Sr2FeTaO6 (space group P21/c) / r2SCAN+U / volume 12.5 Å³/atom [experiment: volume 12.57 Å³/atom (diffraction)]
monoclinic AlGaO<sub>5</sub>Pt (space group P2/m) / r²SCAN / volume 10.8 Å³/atom
MnGeO3 (space group R3c) / r²SCAN / volume 9.8 Å³/atom [experiment: MnGeO3 (Pbca): volume 12.20 Å³/atom (diffraction)]
Nb5MoSb2 (space group P42/mcm) / r²SCAN / volume 18.0 Å³/atom
hexagonal gallium telluride / r2SCAN+rVV10 / volume 30.4 Å³/atom [experiment: GaTe (C2/m): volume 29.94 Å³/atom (diffraction)]
orthorhombic Co<sub>2</sub>MgO<sub>3</sub> (space group Cmc2<sub>1</sub>) / HSE / volume 11.9 Å³/atom
BaLa2Ga2As4 (space group Pc) / r²SCAN / volume 27.9 Å³/atom
AlHf2O3 (space group Cmcm) / r²SCAN / volume 15.0 Å³/atom
Cu3VO6 (space group P-1) / r²SCAN / volume 10.7 Å³/atom
monoclinic B<sub>2</sub>O<sub>6</sub>RhY (space group C2/c) / r²SCAN / volume 9.2 Å³/atom
orthorhombic CuN<sub>3</sub>Si<sub>2</sub> (space group Cmc2<sub>1</sub>) / r2SCAN+rVV10 / volume 10.5 Å³/atom
CeMnCo4 (space group F-43m) / r²SCAN / volume 14.0 Å³/atom
orthorhombic Mn<sub>2</sub>O<sub>6</sub>Ti (space group Pnc2) / r2SCAN+U / volume 9.5 Å³/atom
LaMo3N5 (space group P1) / r²SCAN / volume 12.4 Å³/atom
monoclinic Ge<sub>4</sub>La<sub>5</sub>Y (space group Cc) / r²SCAN / volume 29.9 Å³/atom
Sr2YO3 (space group Immm) / r²SCAN / volume 17.8 Å³/atom
tetragonal F<sub>16</sub>Rb<sub>3</sub>Ti<sub>4</sub> (space group P-4m2) / r²SCAN / volume 16.6 Å³/atom
orthorhombic BBe<sub>2</sub>NO<sub>6</sub> (space group Pma2) / r²SCAN / volume 10.8 Å³/atom
triclinic Au<sub>2</sub>Ca<sub>5</sub>O<sub>8</sub> (space group P-1), non-spin-polarized / r²SCAN / volume 14.5 Å³/atom
monoclinic AuBGe<sub>2</sub>O<sub>6</sub> (space group C2/c) / r²SCAN / volume 11.9 Å³/atom
rhombohedral Al<sub>2</sub>CaMnO<sub>6</sub> (space group R-3m) / r2SCAN+U / volume 11.6 Å³/atom
Nb4V3Mn11 (space group P4/mmm) / GGA-PBEsol / volume 12.4 Å³/atom
tetragonal F<sub>14</sub>Na<sub>5</sub>V<sub>3</sub> (space group P4/mnc) / r2SCAN+U / volume 12.5 Å³/atom
1T-TiS2 (space group P-3m1) / rev-vdW-DF2 / volume 18.8 Å³/atom [experiment: volume 19.14 Å³/atom (diffraction)]